DFT results

## Br8 Mg3 Na2 (No. 166), (11-23) surface plane
r2SCAN results
surface energy: 0.23 J/m²

## Au1 In2 Pd1 (No. 164)
r2SCAN+rVV10 results
formation energy: -0.40 eV per atom

## Cd1 Te3 Zn2 (No. 9)
r2SCAN+rVV10, without spin-orbit coupling, over all directions results
mean electron effective mass: 0.11 electron masses

## Ga2 Zn1 Zr2 (No. 127), (310) surface plane
the study of adsorption in HSE06+D4 (starting from r2SCAN's structures) results
adsorption energy of H by HSE06+D4: -0.96 eV
adsorption energy of N by HSE06+D4: -2.60 eV
adsorption energy of H less that of N by HSE06+D4: 1.64 eV

## Al1 Ga2 In1 O6 (No. 15), (110) surface plane
r2SCAN results
ionization potential: 6.96 eV

## Er1 Fe1 Ru1 (No. 74), (011) surface plane
r2SCAN+rVV10 results
work function: 3.24 eV

## Mg3 O20 Ti9 (No. 8)
r2SCAN results
largest atomic moment: 0.41 μB
magnetisation: 0.06 T
size of the spin polarisation at Fermi level: 98 %

## ThNI (P4/nmm)
r2SCAN+D4 results
volume: 26.5 Å³ per atom

## Fe10AlB3 (Fm-3m), (110) surface
r2SCAN results
surface energy: 2.39 J/m²

## Ti2NiAl3 (P63/mmc), (10-10) surface
RPBE results
adsorption energy of H by RPBE: -0.76 eV

## C3 Hf2 Zr2 (No. 12)
r2SCAN results
elongation of the equilibrium shape: 1
flatness of the equilibrium shape: 1.095
share of the equilibrium shape on its main form of face: 59 %
mean surface energy of the equilibrium shape: 1.96 J/m²
formation energy of a 5 nm particle: -0.691 eV per atom
sphericity of the equilibrium shape: 0.84

## zirconium mononitride (No. 194)
r2SCAN results
bulk modulus: 254 GPa
lab value: ZrN (Fm-3m): bulk modulus 216 GPa (single crystal, from measured single-crystal elastic constants)